Calculated properties

When CoGa2Al6 intermetallic in Immm is calculated with DFT-r2SCAN, the modulus of rigidity is 48.6 GPa, the elastic modulus is 123 GPa, the lateral contraction ratio ν is 0.27, the density ρ is 3.92 g cm⁻³, the bulk modulus (K) is 89.5 GPa and the universal anisotropy index A^U is 1.4.
When ordered HfIn0.8Al0.2 in P4/mmm is calculated with DFT-r2SCAN, the modulus of rigidity is 62.5 GPa, the elastic modulus is 157 GPa, the lateral contraction ratio ν is 0.26, the density ρ is 11 g cm⁻³, the bulk modulus (K) is 108 GPa and the universal anisotropy index A^U is 0.43.
When VFe14Ga intermetallic in Cmmm is calculated with DFT-r2SCAN, the modulus of rigidity is 77.7 GPa, the elastic modulus is 202 GPa, the lateral contraction ratio ν is 0.30, the density ρ is 7.86 g cm⁻³, the bulk modulus (K) is 166 GPa and the universal anisotropy index A^U is 1.2.
When Hf2MoZn in P4/mmm is calculated with DFT-r2SCAN, the modulus of rigidity is 51.8 GPa, the elastic modulus is 137 GPa, the lateral contraction ratio ν is 0.33, the density ρ is 11.8 g cm⁻³, the bulk modulus (K) is 130 GPa and the universal anisotropy index A^U is 0.15.
We ran DFT-r2SCAN on calcium rhodium silicide (Ca3Rh2Si4) in C2/m and found that its modulus of rigidity is 43.3 GPa, its elastic modulus is 110 GPa, its lateral contraction ratio ν is 0.27, its density ρ is 4.13 g cm⁻³, its bulk modulus (K) is 77.5 GPa and its universal anisotropy index A^U is 1.3.
We ran DFT-r2SCAN on FLaSe2 in P-1 and found that its modulus of rigidity is 21.4 GPa, its elastic modulus is 55.7 GPa, its lateral contraction ratio ν is 0.30, its density ρ is 5.48 g cm⁻³, its bulk modulus (K) is 44.4 GPa and its universal anisotropy index A^U is 3.2.
When ordered Ba0.5Sr2.5Bi2 in C2/m is calculated with r²SCAN+rVV10, the modulus of rigidity is 13.7 GPa, the elastic modulus is 35.1 GPa, the lateral contraction ratio ν is 0.28, the density ρ is 5.68 g cm⁻³, the bulk modulus (K) is 25.5 GPa and the universal anisotropy index A^U is 1.8.
Experimentally, AuSn2 (Pbca) has a Young's modulus of 103 GPa (nanoindentation) and a density of 10.168 g/cm³ (296.9 K, specific gravity of alloy at this composition). When ε-AuSn2 is calculated with DFT-r2SCAN, the modulus of rigidity is 24.6 GPa, the elastic modulus is 65.8 GPa, the lateral contraction ratio ν is 0.34, the density ρ is 9.75 g cm⁻³, the bulk modulus (K) is 63.7 GPa and the universal anisotropy index A^U is 0.49.
We ran DFT-r2SCAN on Y2PdSn4 in Amm2 and found that its modulus of rigidity is 31.8 GPa, its elastic modulus is 83.0 GPa, its lateral contraction ratio ν is 0.31, its density ρ is 7.20 g cm⁻³, its bulk modulus (K) is 71.5 GPa and its universal anisotropy index A^U is 0.49.
When ScFe6Ga6 intermetallic in Immm is calculated with DFT-r2SCAN, the modulus of rigidity is 72.8 GPa, the elastic modulus is 185 GPa, the lateral contraction ratio ν is 0.27, the density ρ is 7.37 g cm⁻³, the bulk modulus (K) is 134 GPa and the universal anisotropy index A^U is 0.46.
We ran DFT-r2SCAN on VCr4Ga intermetallic in C2/m and found that its modulus of rigidity is 96.3 GPa, its elastic modulus is 224 GPa, its lateral contraction ratio ν is 0.16, its density ρ is 6.79 g cm⁻³, its bulk modulus (K) is 110 GPa and its universal anisotropy index A^U is 0.05.
When CrSTe in P3m1 is calculated with r²SCAN+rVV10, the modulus of rigidity is 15.5 GPa, the elastic modulus is 41.0 GPa, the lateral contraction ratio ν is 0.32, the density ρ is 5.32 g cm⁻³, the bulk modulus (K) is 33.4 GPa and the universal anisotropy index A^U is 2.1.